{"compound": "KCa4AsO3", "space_group": "P-6m2", "system": "-2% biaxial strain in the (10-10) plane", "method": "DFT (PBE)", "hole mass (harmonic mean over directions) [m_e]": 2.224, "energy relative to the unstrained cell [meV/atom]": 4.026, "mean in-plane stress, positive in tension [GPa]": -1.252}
{"compound": "ordered Ge0.2Si0.8C", "space_group": "I-4m2", "method": "vdW-DF-C09", "volume [Å³/atom]": 10.9}
{"compound": "PbBr2", "space_group": "Cmce", "experimental value": "PbBr2 (Pnma): volume 30.32 Å³/atom (diffraction)", "method": "r2SCAN+rVV10", "remark": "doubtful: a label or description may not fit the structure that was computed", "volume [Å³/atom]": 36.0}
{"compound": "ScTlMo2O8", "space_group": "P-3m1", "system": "uniaxial strain ∥ [0001]: +1.2%", "method": "DFT (PBEsol)", "energy relative to the unstrained cell [meV/atom]": 0.085, "uniaxial stress, positive in tension [GPa]": 0.365}
{"compound": "Hf4AlN3", "space_group": "P63/mmc", "system": "under biaxial strain of +1.5% in the (0001) plane, other dimensions fixed", "method": "DFT (PBE)", "density of states within about 0.4 eV of the Fermi level [states/eV per atom]": 0.251, "energy relative to the unstrained cell [meV/atom]": 8.542, "mean in-plane stress, positive in tension [GPa]": 6.672}
{"compound": "Ga2Al2GeO8", "space_group": "C2/m", "system": "uniaxial strain ∥ [001]: -2.4%", "method": "DFT (PBE)", "electron effective mass [m_e]": 0.32}
{"compound": "tetragonal ZnV2O4", "system": "uniaxial strain ∥ [110]: -1.2%", "method": "DFT-LDA", "magnetic moment [μB/atom]": 0.00}
{"compound": "ordered Zr0.75Hf0.25", "space_group": "Pm-3m", "method": "PET-OMat-S (machine-learned potential)", "bulk modulus [GPa]": 86}